Calculated properties

## magnesium chromium phosphide (MgCr$_6$P$_4$) in P-6m2, #187, neutral Cr-on-P antisite defect (9-fold site), 33 atoms per supercell
DFT-LDA results
electronic DOS in a window of about ±0.4 eV centered on the Fermi energy: 1.049 states/eV per atom
M$_{tot}$ per cell: 0.004 Bohr magnetons
largest on-site spin moment: 0.002 Bohr magnetons

## AlBP2 in Pmn21, neutral Al interstitial, 32-atom cell, from the pure elements
DFT (PBEsol) results
formation enthalpy: 2.01 eV

## orthorhombic lanthanum scandium oxide in Pnma, #62
r2SCAN meta-GGA results
lattice constant a: 5.796 angstrom
unit-cell edge length b: 8.097 angstrom
lattice constant c: 5.678 angstrom
measured: a = 5.791, b = 8.095, c = 5.68 Å (diffraction, on the paper's own axes)

## BaAu$_2$SiSe$_4$ in I222, #23
PET-OMAD-S (machine-learned potential) results
bulk modulus K: 33 GPa

## Zr-Au-Cu compound ZrAuCu in P-6m2, #187, (11-20)-oriented surface, 13.4 Å thick film
r2SCAN meta-GGA results
computed E$_{gap}$: 0.00 eV

## titanium tantalum tungsten nitride (TiTa$_2$WN$_4$) in P3m1, #156, (11-20)-oriented surface, 7.2 Å thick film
DFT (PBEsol) results
computed E$_{gap}$: 0.00 eV

## Li$_2$RbF$_3$ in Immm
SevenNet-l3i5 (machine-learned potential) results
remark: without LO-TO splitting
top zone-centre optical mode: 431 1/cm

## Ta-W-Mo compound TaW$_2$Mo$_4$ in I4mm, #107, (110)-oriented surface, 4.5 Å thick film
DFT (PBEsol) results
work function Φ: 4.57 eV

## ordered In$_{0.25}$Ga$_{0.625}$Al$_{0.125}$P in P3m1, #156, neutral Li interstitial, 48 atoms per supercell
r2SCAN meta-GGA results
computed largest spacing between adjacent energy levels near the Fermi level: 0.961 eV
computed gap between the highest occupied and lowest unoccupied levels: 0.000 eV

## 14H-PbI2 in P3m1, sheet, 2 layers
rVV10 results
ionization energy: 6.36 eV

## aluminum gallium sulfide (Al$_5$GaS$_6$) in Cm, #8
PBEsol+D3(BJ) results
CBM effective mass: 0.83 m0

## TiCo4Ni4 in I4/mmm
EAM (force field) results
bulk modulus K: 165 GPa